Q: What does PBEsol give for AlGa3N6Sc2 (Cmmm, #65) (remark: doubtful)?
A: The orientationally averaged electronic relative permittivity εr,∞ is 8.977 and the orientationally averaged refractive index in the long-wavelength limit is 2.996.

Q: What does MS0 give for Ruddlesden-Popper Sr3Fe2O6 (I4/mmm) (+4.5% shear strain between [001] and [110]) (remark: not the ground state)?
A: The N(E) within ~0.4 eV of EF is 0.166 states/eV per atom, the degree of spin polarisation around EF is -49.49 % and the max. atomic spin moment ms is 3.874 μB.

Q: What does PBEsol give for Al4Ga2PdY (P4/mmm, #123)?
A: The bulk resistivity at room temperature is 21.1 uOhm cm.

Q: What does r²SCAN give for PtRhY (Imma, #74)?
A: The N(E) within ~0.2 eV of EF is 0.767 states/eV per atom, the unscreened plasma energy averaged over polarisation directions is 4.176 eV and the ρ0λ averaged over transport directions is 12.50 10⁻¹⁶ Ω m².

Task: estimate the PET-OMat-S (machine-learned potential) result for CScY (P2/m, #10) (remark: without LO-TO splitting).
Answer: ω_max(Γ) 507 cm-1

Task: estimate the PET-OMAD-S (machine-learned potential) result for CN3Ta3Ti (Pm, #6) (remark: without LO-TO splitting).
Answer: ω_max(Γ) 670 cm-1

Q: What does SevenNet-l3i5 (machine-learned potential) give for CuKO (I4/mmm, #139) (+3% biaxial strain in the (001) plane)?
A: The volume per atom is 21.1 Å^3/atom.
Experimentally, unstrained CuKO (I4/mmm) has a volume of 19.82 Å³/atom (diffraction).

Q: What does SG4 give for Mg3N2 (P63/mmc)?
A: The lowest optical-branch frequency at the BZ center (negative for an imaginary mode) is 137.1 cm-1.